- tetragonal SnCdCuAgSe₄ [I4̄]: r²SCAN+rVV10 bulk modulus 58 GPa
- tetragonal AlAg₂TlTe₄ [I4̄]: HSE06 theoretical band gap 0.91 eV
- orthorhombic VTi₂O₅ [Cmcm]: r²SCAN+U density 4.06 g/cm³, energy above competing phases 32 meV/atom, states at Fermi level 0.21 per eV per atom
- orthorhombic In₉Rh₄Y₁₁ [Cmmm]: r²SCAN shear modulus 37 GPa, Young's modulus 96 GPa
- monoclinic Be₂Si₂AsP₃ [C2], gallium interstitial (Gaᵢ): a hydrogen-like model (on r²SCAN's band mass) (remark: a hydrogen-like estimate) defect's donor level, below the conduction-band bottom 0.05 eV
- trigonal SbSe [P3̄m1]: r²SCAN+D4 bulk modulus 32 GPa
- trigonal Bi₂Sc₃S (101̄2) surface [P3̄m1]: r²SCAN surface energy 0.45 J/m2
- cubic Ga₅La₃O₁₂ [Ia3̄d], selenium interstitial (Seᵢ): the study of a defect (r²SCAN, against HSE06's band edges) defect's formation energy in mid-gap, under the growth that favours it 4.55 eV, interstitial's formation energy in mid-gap, from its element 4.55 eV
- cubic BiK₃O₃ [I4̄3m]: HSE06+D3 theoretical band gap 4.08 eV
- orthorhombic Al₂GaP₃ (132) surface [Pmn2₁]: r²SCAN surface energy 1.00 J/m2
- bixbyite In2O3 [Ia-3]: r²SCAN bulk modulus 169 GPa [experimental value: bulk modulus 184 GPa (powder, synchrotron XRD in diamond anvil cell at room temperature)]
- tetragonal CuO (101) surface [P4₂/mmc]: r²SCAN surface energy 0.96 J/m2
- monoclinic Pd₈Si₂P (201) surface [C2/m]: RPBE (remark: on (201), next to Pd) barrier to splitting gaseous H2O in RPBE 1.25 eV, barrier to splitting adsorbed H2O in RPBE 1.43 eV, transition-state energy for splitting H2O in RPBE 1.252 eV, energy of H2O's fragments side by side in RPBE 0.73 eV
- rhombohedral Au₃Pd₄ [R3̄m]: r²SCAN (remark: the magnetic order is undecided) largest atomic moment 0.43 μB, magnetisation 0.14 T, size of the spin polarisation at Fermi level 66 %, lead of parallel spins over the best other order 1 meV per magnetic atom
- Zr6C5O [C2/m], (131) surface: PET-MAD adsorption energy of whole H2O by a learned potential, which relaxed the structures -0.81 eV
- trigonal BiHgSb [P3m1]: r²SCAN magnetic moment 0.00 μB/atom